DFT results

## Al3PAs2 (Imm2), V(As)×, 30-atom cell
DFT (PBE) results
largest spin moment on one atom: 0.059 μB

## Fe2LaCeSi2 (P4mm), Ba(La), 1 in 4
PW91 results
remark: doubtful: it includes the strain energy of another functional's geometry
substitution energy: 1.40 eV

## (11-20)-oriented BiInAg2Li4 surface (R3m), 4.6 Å film
DFT (PBEsol) results
density of states within about 0.2 eV of the Fermi level: 0.321 states/eV per atom

## (001)-oriented rutile RuO2 surface, 7.7 Å film
DFT-LDA results
density of states within about 0.2 eV of the Fermi level: 0.506 states/eV per atom

## WMoO6 (P4/n), neutral Mo vacancy, 32-atom cell
DFT (PBE) results
net spin moment of the cell: 5.965 μB
largest spin moment on one atom: 0.931 μB

## Ga2BiSe4 (P4/nnc), neutral Cu interstitial, 28-atom cell
r2SCAN meta-GGA results
calculated widest gap near the Fermi level: 1.169 eV
calculated gap between filled and empty levels: 0.000 eV

## trirutile Fe2TeO6, Nb(Te), 1 in 4
DFT (PBE) results
remark: not the ground state
lattice constant a: 4.660 Å
lattice constant c: 8.921 Å
mean distance from the doped site to its 6 nearest neighbours: 2.010 Å
change in volume per atom: -1.155 %

## ordered YAl0.5In2.5 (I4/mmm)
r2SCAN meta-GGA results
volume: 23.7 Å³/atom

## TaFe3 (Fm-3m)
DFT (PBE) results
volume: 12.8 Å³/atom

## (10-10)-oriented ordered Sn0.5Ge0.5 surface (P6_3mc), 7.5 Å film, hydrogen-capped
DFT (PBEsol) results
surface energy relative to the bulk and H2 molecules: 0.373 J/m²

## theta-TaN
AM05 results
calculated band gap: 0.00 eV
expt.: TaN (ε, hexagonal B35): band gap 0 eV (a metal, no gap)

## (100)-oriented NiSi surface (Pmmn), 7.4 Å film
r2SCAN meta-GGA results
work function: 4.95 eV
expt.: NiSi (Pnma): work function 4.84 eV

## ilmenite-type MgSiO3
DFT-LDA results
volume: 8.6 Å³/atom
expt.: volume 8.75 Å³/atom (diffraction)

## (11-20)-oriented VGaC2 surface (P3m1), 8.4 Å film
DFT (PBE) results
density of states within about 0.2 eV of the Fermi level: 0.361 states/eV per atom

## VMo3N4 (P-3m1), under -1% of biaxial strain in the (0001) plane
WC results
density of states within about 0.4 eV of the Fermi level: 0.408 states/eV per atom

## NbTaScYO8 (P2)
r2SCAN meta-GGA results
formation energy: -3.45 eV/atom